Calculated properties

V$_6$Pb$_2$SrO$_{18}$ (space group R3m) by PBE+U -> maximum site-projected spin moment 0.000 μB
ordered Ge$_{2.5}$Si$_{0.5}$N$_4$ (space group I$\bar{4}$) by PET-OMAD-S (machine-learned potential) -> wavenumber of the lowest-lying optical phonon at the Brillouin zone centre (negative if imaginary) 149.8 cm-1
Ti$_2$YCsO$_6$ (space group P4/mmm) by SevenNet-0 (machine-learned potential) -> formation energy from the elements -2.9 eV per atom
In3Ga2AlN6 (space group P3m1), +1.5% uniaxial strain along [11-20] by GFN1-xTB (tight binding) -> average volume per atom 15 Å³ per atom
In$_6$Se$_7$ (space group P2$_1$/m), under 1.5 GPa by GGA-PBEsol -> unit cell dimension a 9.317 Å, b-axis length 4.034 Å, c-axis lattice parameter 17.24 Å, calculated density 6.478 g/cm^3, ⟨d$_{NN}$⟩ 2.710 Å, shortest Se–neighbor distance in the first coordination shell 2.649 Å; vs experiment: In6Se7 (P21/m): a = 9.433 Å (on the paper's own axes)
SnZrBa$_2$O$_6$ (space group Fm$\bar{3}$m) by r²SCAN -> unit cell dimension a 8.337 Å, calculated density 6.655 g/cm^3, ⟨d$_{NN}$⟩ 2.251 Å
AlGaInAs$_3$ (space group P3m1) by PET-MAD-S 1.6 (machine-learned potential) -> arithmetic mean of the Voigt and Reuss shear moduli 34.30 GPa, Young's modulus (Voigt–Reuss–Hill average) 86.86 GPa, elastic constant C$_{11}$ 112.5 GPa, elastic constant C$_{12}$ 39.41 GPa, elastic constant C$_{13}$ 31.37 GPa, elastic constant C$_{33}$ 128.3 GPa
BaMgS2 (space group R-3m) by revPBE -> average volume per atom 26 Å³ per atom
ZrAl$_2$PbO$_6$ (space group P4/mmm) by GGA-PBEsol -> average volume per atom 10 Å³ per atom
dicobalt germanide (space group Pnma), (010) in-plane biaxial strain of +2%, no out-of-plane cell relaxation by vdW-DF2 -> average DOS within approximately ±0.4 eV of the Fermi level 1.008 states/eV per atom, degree of spin polarisation around E$_F$ -32.95 %, maximum site-projected spin moment 0.768 μB
CoRh (space group P$\bar{6}$m2), +1% equibiaxial strain in (0001) by MS2 -> average DOS within approximately ±0.2 eV of the Fermi level 0.884 states/eV per atom, average v$_F$ 4.121 10⁵ m/s, degree of spin polarisation around E$_F$ -35.28 %, maximum site-projected spin moment 2.080 μB
CuW$_2$Ti$_2$ (space group Cm) by GGA-PBEsol -> average DOS within approximately ±0.2 eV of the Fermi level 1.028 states/eV per atom
WSSe, two-dimensional crystal by r²SCAN (remark: doubtful) -> electron work function 4.3 eV
MoSn$_2$Ti$_2$Se$_{10}$, two-dimensional crystal by GGA-PBE -> electron work function 5.5 eV
boehmite (HAlO$_2$) (space group Cmc2$_1$), -0.8% equibiaxial strain in (010) by LDA -> electron effective mass 0.44 m0
NbTaC (space group P3m1), ordering with P3m1 symmetry, 33% of pairs unlike by GGA-PBE (remark: doubtful: it includes the strain energy of another functional's geometry) -> formation energy from the elements -0.6 eV per atom
Al$_7$Ir (space group C2/m), under 3 GPa by GGA-PBE -> average DOS within approximately ±0.2 eV of the Fermi level 0.415 states/eV per atom
Zn$_3$S$_2$Se (space group Cc) by LDA -> formation energy from the elements -0.8 eV per atom
Ni$_2$PtFe (space group R$\bar{3}$m) by GGA-PBE -> free-carrier plasma energy in the c direction 4.853 eV, (ρλ)_avg over directions 6.459 10⁻¹⁶ Ω m², (ρλ)_ab 5.438 10⁻¹⁶ Ω m², ρλ along the c-axis 10.35 10⁻¹⁶ Ω m²
sodium peroxide (space group P4$_2$/mmc) by MACE-MPA-0 (machine-learned potential) -> average volume per atom 17 Å³ per atom; vs experiment: NaO (P-62m): volume = 12.40 Å³/atom (diffraction)
titania (space group P3$_2$21), -0.75% equibiaxial strain in (0001) by LDA -> hole effective mass m$_h$* harmonically averaged over directions 1.911 m0; vs experiment: unstrained TiO2 (anatase, I41/amd): hole mass = 0.8 m_e (298 K)
CaGeCl$_4$ (space group P4/nmm) by rev-vdW-DF2 -> average volume per atom 24 Å³ per atom
ordered NiGe$_{0.5}$Si$_{0.5}$ (space group Pmc2$_1$), -1.2% equibiaxial strain in (001) by MACE-MPA-0 (machine-learned potential) -> average volume per atom 13 Å³ per atom
ZrSiGe$_2$ (space group P$\bar{4}$m2) by revPBE -> average volume per atom 26 Å³ per atom
ordered W$_{0.875}$Mo$_{0.125}$ (space group P$\bar{4}$m2), -1% axial strain in the [110] direction by r²SCAN -> strain-induced change in total energy 1.669 meV/atom, σ (uniaxial, tension positive) -3.246 GPa
Ta$_3$SbO$_{10}$ (space group Pm) by MACE-MPA-0 (machine-learned potential) (remark: doubtful) -> average volume per atom 14 Å³ per atom
ordered In$_{0.625}$Ga$_{0.375}$S (space group P3m1) by rev-vdW-DF2 -> formation energy from the elements -0.6 eV per atom
TiSnSe4, sheet by rSCAN -> electron work function 5.9 eV
CdZnSeTe (space group P3m1), +1.6% uniaxial strain along [11-20] by Stillinger-Weber (force field) -> average volume per atom 28 Å³ per atom
NbTaK$_2$O$_6$ (space group R3m), -0.75% equibiaxial strain in (0001) by rev-vdW-DF2 -> average volume per atom 13 Å³ per atom
Pb3Zr2SnO9 (space group Amm2) by SevenNet-l3i5 (machine-learned potential) -> wavenumber of the lowest-lying optical phonon at the Brillouin zone centre (negative if imaginary) -62.61 cm-1
Dy2Fe2Zn (space group Fdd2) by GGA-PBE -> unit cell dimension a 9.220 Å, b-axis length 15.04 Å, c-axis lattice parameter 5.473 Å